At the DFT-PBEsol level, Al3As2Sb (Immm) (remark: without LO-TO splitting) shows a highest Γ-point phonon frequency of 293 1/cm.

At the PBEsol+DMFT level, V2Co4PtGeSi4 (I4mm) (at 5 GPa) shows a maximum long-time d-shell magnetic moment in the paramagnetic phase of 0.378 Bohr magnetons, a highest instantaneous on-site magnetic moment of the d electrons of 1.868 Bohr magnetons and a quasiparticle mass enhancement of 1.405.

According to DFT-r2SCAN, Sr2Ca2AsBiO (I4mm) (+3% biaxial strain in the (110) plane) has a strain along the (110) plane normal of -1.010 %.

At the MACE-MPA-0 (machine-learned potential) level, InAl3AsSb3 (Pmm2) (on the lattice of InAl3PSb3) shows a Voigt–Reuss–Hill shear modulus of 23.65 GPa, a Young's modulus (Voigt–Reuss–Hill average) of 62.98 GPa, a Voigt-Reuss-Hill Poisson ratio ν_VRH of 0.331, a polycrystalline longitudinal sound velocity of 4.500 km s⁻¹, a polycrystalline shear wave velocity of 2.260 km s⁻¹ and a Debye temperature from elastic wave velocities of 247.0 K.

At the DFT-PBEsol level, tetragonal AgGaS2 (+2% uniaxial strain along [100]) shows an atomic volume of 21 Å^3/atom. When unstrained AgGaS2 (I-42d) is measured, the volume is 21.15 Å³/atom (diffraction).

According to r²SCAN+rVV10, PbS (I4/mmm) has a formation enthalpy of -0.7 eV atom⁻¹. Experiment gives PbS (Fm-3m) a formation enthalpy of -100.4 kJ/mol, or -0.5203 eV/atom (298 K).

According to rVV10, AgSb2Br12 (P-1) (+2.4% biaxial strain in the (001) plane) has an atomic volume of 31 Å^3/atom.

According to DFT-PBEsol, NaCa2Ga4 (Immm) (-2.25% biaxial strain in the (100) plane) has an atomic volume of 23 Å^3/atom.

At the optB88-vdW level, Cu3IrCd8 (Pm-3m) shows an atomic volume of 20 Å^3/atom.

At the PBEsol+DMFT level, RhNiP (P4/nmm) shows a maximum long-time d-shell magnetic moment in the paramagnetic phase of 0.018 Bohr magnetons, a highest instantaneous on-site magnetic moment of the d electrons of 1.186 Bohr magnetons and a quasiparticle mass enhancement of 1.143.

According to DFT-PBEsol, SrLa2SnO6 (R-3) has an atomic volume of 16 Å^3/atom.

According to DFT-r2SCAN, CuWS4 (P2/c) has a shortest Cu–X distance (X in the first shell) of 2.335 angstrom and a longest Cu bond length in the first coordination shell of 2.621 angstrom.